DFT results

1. perovskite LuMnO<sub>3</sub>: r²SCAN+U V/N 11 Å^3/atom [observed: LuMnO3 (P63cm): volume = 11.96 Å³/atom (293 K, diffraction)]
2. orthorhombic MnNi<sub>4</sub> in Cmmm, No. 65: DFT (r2SCAN) V/N 11 Å^3/atom